DFT results

1. tetragonal K2CdSn4 intermetallic (space group I-42m): HSE06 calculated E_g 1.02 eV
2. CsIO4 (space group P4/nbm): r2SCAN formation energy from the elements -0.72 eV per atom
3. tetragonal cesium iron niobium oxide (CsFeNbO4) (space group I-4): r2SCAN+rVV10 largest site-resolved magnetic moment 3.22 μB, saturation magnetisation μ_0M_s 0.00 T, min(E_non-FM) − E_FM -10.6 meV per magnetic atom
4. Ni11Ga9 (space group P4/m), no spin: r2SCAN shear modulus 44 GPa, Young modulus 122 GPa
5. tetragonal bismuth copper cobalt oxide (Bi4CuCoO8) (space group P-4): r2SCAN+U formation energy from the elements -1.22 eV per atom
6. trigonal rubidium yttrium tungsten oxide (RbYW2O8) (space group P-3m1): HSE06 calculated smallest valence-to-conduction band separation at the same k-point 6.36 eV, density 4.51 g/cc, energy relative to the most stable decomposition products -12 meV/atom
7. monoclinic thallium silver mercury selenide (TlAgHgSe3) (space group Cm): r2SCAN+rVV10 net spin moment 0.00 μB/atom
8. cubic potassium ruthenium niobium oxide (K2RuNbO6) (space group Fm-3m): r2SCAN volume 12.2 Å³ per atom
9. monoclinic lithium lutetium cadmium oxide (Li7Lu7Cd2O16) (space group Cm): HSE06 volume 12.1 Å³ per atom
10. monoclinic manganese palladium oxide (Mn2PdO4) (space group P2_1/c): r2SCAN+rVV10 volume 10.4 Å³ per atom
11. MnSnWO6 (space group P42nm): r2SCAN+U donor d-state share of the VB top or acceptor d-state share of the CB bottom (whichever is smaller) 49 %
12. triclinic cesium rhodium molybdenum telluride (CsRhMo2Te6) (space group P-1): a learned potential, which relaxed it where DFT didn't V (MLIP-relaxed) 33.09 Å³ per atom, ΔE_f (MLIP-only relaxation) -0.469 eV per atom, E_hull (ML potential only, no DFT relaxation) 52 meV/atom
13. hexagonal neptunium(III) fluoride (space group P6_3/mmc): r2SCAN+rVV10 volume 13.2 Å³ per atom
14. NiMn3O5 (space group Cmcm): r2SCAN+U calculated E_g 0.28 eV
15. monoclinic Cr3O4(OH)2 (space group C2/m): r2SCAN+U formation energy from the elements -1.96 eV per atom
16. LiLaTiO4 (space group P4/nmm): r2SCAN shear modulus 60 GPa, Young modulus 155 GPa
17. cubic Lu4Ni3 intermetallic (space group I-43d): r2SCAN density 10.45 g/cc, energy relative to the most stable decomposition products 98 meV/atom, atomisation energy per atom 4.76 eV per atom, density of states at the Fermi level 0.53 per eV per atom
18. SrSiH2 (space group Pnma): HSE06 calculated smallest valence-to-conduction band separation at the same k-point 0.13 eV
19. monoclinic LaNi2Sn2 intermetallic (space group P2_1/m), non-spin-polarized: r2SCAN calculated E_g 0.00 eV
20. SrS (space group Pm-3m): HSE06 formation energy from the elements -2.03 eV per atom; vs experiment: SrS (Fm-3m): formation enthalpy -108.3 kcal/mol (298 K)
21. Cr3Si-type V3Ge: r2SCAN volume 13.3 Å³ per atom; vs experiment: volume 13.69 Å³/atom (diffraction)
22. triclinic strontium cobalt iridium oxide (Sr2CoIrO6) (space group P-1): r2SCAN+U formation energy from the elements -1.99 eV per atom
23. gamma-CuBr (space group F-43m): r2SCAN formation energy from the elements -0.34 eV per atom; vs experiment: formation enthalpy -25 kcal/mol (298 K)
24. tetragonal NiOs2Ir2 intermetallic (space group I4/mmm), non-spin-polarized: r2SCAN volume 13.4 Å³ per atom
25. Ba2MnFeO6 (space group P4/mmm): r2SCAN largest site-resolved magnetic moment 3.24 μB, saturation magnetisation μ_0M_s 0.67 T, Fermi-level spin polarization magnitude 63 %, min(E_non-FM) − E_FM 15.5 meV per magnetic atom
26. hexagonal triiodoborane (space group P6_3/m): r2SCAN+rVV10 formation energy from the elements -0.07 eV per atom; vs experiment: formation enthalpy -37 kJ/mol
27. hexagonal thallium manganese oxide (Tl3MnO4) (space group P6_3): r2SCAN+U volume 21.0 Å³ per atom
28. tetragonal copper zinc bromide (Cu2ZnBr4) (space group I-42m): HSE06 calculated smallest valence-to-conduction band separation at the same k-point 2.87 eV, density 4.56 g/cc, energy relative to the most stable decomposition products 2 meV/atom
29. AuCl (space group Cmme): r2SCAN+rVV10 formation energy from the elements -0.29 eV per atom; vs experiment: AuCl (orthorhombic): formation enthalpy -35 kJ/mol (298.15 K)
30. monoclinic K4Au5Sn intermetallic (space group Cm): r2SCAN volume 28.6 Å³ per atom
31. triclinic Au(AsF6)F2 (space group P-1): r2SCAN+D4 calculated smallest valence-to-conduction band separation at the same k-point 2.47 eV
32. orthorhombic Cu2Si2PN5 (space group Cmc2_1): r2SCAN calculated E_g 2.15 eV